C3H7NO2S (P21/c): calculated and measured properties

Volume
- experiment: 9.97 Å³/atom (298 K, diffraction)
- calculated, r2SCAN+rVV10: 9.58 Å³/atom